Calculated properties

Formula, Space group, Case, Theory, Remark, Result, lab value
Ta2S5, "Cmmm, No. 65", -, r2SCAN meta-GGA, -, formation energy per atom -0.76 eV atom⁻¹, -
GaAlAsP, "Cm, No. 8", "+3% uniaxial strain along [100], other dimensions held", DFT (PBEsol), doubtful, electron band mass 0.13 m0, -
NiAl2, "P-3m1, No. 164", -1.6% uniaxial strain along [0001], PET-MAD-S 1.6 (machine-learned potential), without LO-TO splitting, highest optical phonon frequency at Γ 390 1/cm, -
double perovskite Ca2TiSiO6, -, -, DFT-LDA, -, volume 9.9 Å³ per atom, volume 10.17 Å³/atom (diffraction)
La2TiNiO6, Fm-3m, -, LAK, -, net spin moment 0.20 Bohr magnetons per atom, -
GeBi2Ga2Te7, P-3m1, -, rev-vdW-DF2, -, formation energy per atom -0.16 eV atom⁻¹, -
Na2Cd3Te4, "P-43m, No. 215", -, DFT-LDA, -, hole effective mass (harmonic mean over directions) 0.232 m0; Hill-averaged shear modulus G_H 8.86 GPa; Hill-averaged Young's modulus 24.42 GPa; C11 45.53 GPa; C12 27.49 GPa, -
Ni3Cu4, "I4/mmm, No. 139", at 8 GPa, EAM (force field), -, volume 11.0 Å³ per atom, -